{"compound": "SnSi3", "space_group": "R3m", "system": "uniaxially strained by +3% along [0001]", "method": "CHGNet 0.3.0 (machine-learned potential)", "lowest zone-center optical phonon frequency (negative if imaginary) [1/cm]": 73.63}
{"compound": "Pb3HfTi2O9", "space_group": "Cmmm", "method": "PBE", "computed bandgap energy [eV]": 2.09}
{"compound": "LuRu3Si2", "space_group": "P6/mmm", "method": "PBEsol", "VRH shear modulus G [GPa]": 87.74, "E_Hill [GPa]": 230.2, "elastic tensor component C11 [GPa]": 288.1, "elastic tensor component C12 [GPa]": 132.9, "elastic tensor component C13 [GPa]": 169.4, "elastic tensor component C33 [GPa]": 333.9}
{"compound": "PtNi3GeSi3", "space_group": "Pm", "method": "PBE", "formation energy [eV/atom]": -0.49}
{"compound": "InGa4AlSb6", "space_group": "Cm", "system": "-1.5% biaxial strain in the (001) plane", "method": "PBE", "volume [A^3/atom]": 30.5}
{"compound": "WMoO4", "space_group": "P-3m1", "method": "LDA", "harmonic mean of the directional hole effective masses [mₑ]": 0.512}
{"compound": "Ga2AlN3", "space_group": "Immm", "system": "uniaxially strained by -2% along [100]", "method": "PBEsol", "lattice parameter a [Å]": 2.888, "length of lattice vector b [Å]": 4.209, "cell length c [Å]": 8.828, "density [g/cm³]": 6.451, "average distance from each atom to its closest neighbor [Å]": 2.045, "shortest center-to-vertex distance in the N coordination polyhedron [Å]": 2.026}
{"compound": "rhombohedral BaTiO3", "system": "(0001)-plane biaxial strain: +1.2%", "method": "r2SCANh", "computed smallest valence-to-conduction band gap at the same k-point [eV]": 4.299, "expt.": "unstrained BaTiO3 (tetragonal, P4mm): smallest direct gap 3.13 eV (single crystal, 298 K, from k^2 extrapolation, optical absorption edge)"}
{"compound": "AgSbCl4", "space_group": "P3m1", "method": "PBE+D3(BJ)", "density [g/cm³]": 3.848, "average distance from each atom to its closest neighbor [Å]": 2.628, "lattice parameter a [Å]": 4.603, "cell length c [Å]": 8.735, "Cl-site bond length averaged over the 3 nearest neighbours [Å]": 2.810}
{"compound": "HfZrS4", "space_group": "P-3m1", "system": "+4.5% biaxial strain in the (0001) plane, other dimensions held", "method": "PBE+D3(BJ)", "remark": "without LO-TO splitting", "ω_max(Γ) [1/cm]": 310}
{"compound": "CdMg2ZnS3Se", "space_group": "Cm", "system": "(001)-plane biaxial strain: -1.2%", "method": "PBEsol", "harmonic mean of the directional hole effective masses [mₑ]": 0.476, "energy relative to the unstrained structure [meV per atom]": 1.310, "⟨σ∥⟩ (tension positive) [GPa]": -0.707}
{"compound": "Ga4NP3", "space_group": "P-4m2", "system": "[100], [001] shear strain component = +2.25%", "method": "GFN1-xTB (tight binding)", "remark": "without LO-TO splitting", "ω_max(Γ) [1/cm]": 386}
{"compound": "Hf3ZrS5Se3", "space_group": "Pm", "system": "uniaxially strained by +3% along [100]", "method": "GLLB-SC", "computed bandgap energy [eV]": 1.28}
{"compound": "In3GaP4", "space_group": "P-43m", "method": "PBEsol", "volume [A^3/atom]": 24.0}
{"compound": "AlB7N8", "space_group": "Fmm2", "method": "r2SCAN+D3(BJ)", "formation energy [eV/atom]": -1.21}
{"compound": "alpha-SnO", "system": "initial structure: P4/nmm", "method": "LDA", "DOS within ~0.4 eV of EF [states/eV per atom]": 0.057}
{"compound": "Si2GeO6", "space_group": "C222", "system": "pressurized to 10 GPa", "method": "rigid-ion Morse (force field)", "volume [A^3/atom]": 13.9}
{"compound": "Ga4PAs3", "space_group": "Amm2", "method": "HSEsol", "computed bandgap energy [eV]": 1.27, "expt.": "Ga4PAs3 (alloy, F-43m): band gap 1.72 eV (film, photoluminescence)"}
{"compound": "HfPtS2Se2", "space_group": "P-3m1", "method": "PBE+D3(BJ)", "volume [A^3/atom]": 20.7}
{"compound": "delta′-NbN", "method": "PBE", "remark": "without LO-TO splitting", "ω_max(Γ) [1/cm]": 639}
{"compound": "WMoS2Se2", "system": "two-dimensional crystal", "method": "HSE06", "remark": "doubtful", "conduction band minimum below the vacuum level [eV]": 3.64}
{"compound": "GeSi4", "space_group": "Cm", "method": "SevenNet-0 (machine-learned potential)", "formation energy [eV/atom]": -0.01}
{"compound": "Ag3NO4", "space_group": "P-43n", "method": "r2SCAN", "computed smallest valence-to-conduction band gap at the same k-point [eV]": 0.343}
{"compound": "WMo3S8", "space_group": "Pmm2", "system": "+1% biaxial strain in the (010) plane", "method": "GFN1-xTB (tight binding)", "remark": "doubtful: it relaxed to a cell whose proportions differ from the given one's by over 8%", "energy relative to the unstrained structure [meV per atom]": 2.144, "⟨σ∥⟩ (tension positive) [GPa]": 1.932}
{"compound": "Ga2B2N3As", "space_group": "Pmm2", "method": "rVV10", "average electron effective mass [mₑ]": 0.35}
{"compound": "ZrTaSi4", "space_group": "F222", "system": "same cell size and shape as TiTaSi4", "method": "rSCAN", "DOS within ~0.2 eV of EF [states/eV per atom]": 0.189}
{"compound": "YInN2", "space_group": "P21/m", "system": "+1.5% biaxial strain in the (010) plane", "method": "r2SCAN", "energy relative to the unstrained structure [meV per atom]": 5.807, "⟨σ∥⟩ (tension positive) [GPa]": 4.537}
{"compound": "Mo3RuNi2Si3", "space_group": "P3m1", "system": "(0001)-plane biaxial strain: +0.5%", "method": "PBE", "DOS within ~0.2 eV of EF [states/eV per atom]": 0.298, "energy relative to the unstrained structure [meV per atom]": 0.671, "⟨σ∥⟩ (tension positive) [GPa]": 1.631}
{"compound": "CdSn3O4", "space_group": "P4mm", "method": "LDA", "average electron effective mass [mₑ]": 0.94}
{"compound": "AgCuAl4", "space_group": "P4/mmm", "method": "PBEsol", "density [g/cm³]": 4.468, "average distance from each atom to its closest neighbor [Å]": 2.520, "lattice parameter a [Å]": 4.122, "cell length c [Å]": 6.111, "Ag-site bond length averaged over the 10 nearest neighbours [Å]": 2.722}
{"compound": "FeTe", "space_group": "Cmme", "system": "+1.2% biaxial strain in the (001) plane", "method": "rev-vdW-DF2", "DOS within ~0.4 eV of EF [states/eV per atom]": 0.829, "highest spin moment of any atom [μB]": 1.828, "energy relative to the unstrained structure [meV per atom]": 1.696, "⟨σ∥⟩ (tension positive) [GPa]": 1.093, "expt.": "unstrained FeTe (P4/nmm): ordered moment 2.3 μB (for Fe, approximate)"}
{"compound": "monoclinic ZrO2", "system": "(001)-plane biaxial strain: +2%", "method": "PBEsol", "energy relative to the unstrained structure [meV per atom]": 10.99, "⟨σ∥⟩ (tension positive) [GPa]": 7.496}